{"formula": "awaruite (FeNi3)", "xc": "EAM (force field)", "volume [Å³/atom]": 10.4, "expt.": "volume = 11.14 Å³/atom (diffraction)"}
{"formula": "wurtzite zinc(II) oxide", "case": "uniaxial strain ∥ [0001]: +2%", "xc": "PBE", "volume [Å³/atom]": 12.5, "expt.": "unstrained ZnO (P63mc): volume = 11.90 Å³/atom (293 K, diffraction)"}
{"formula": "Ge2PbSn", "sg": "#31", "xc": "r2SCAN", "volume [Å³/atom]": 30.3}
{"formula": "AuCoIn2Sn6", "sg": "#5", "xc": "PET-OMat-S (machine-learned potential)", "volume [Å³/atom]": 24.4}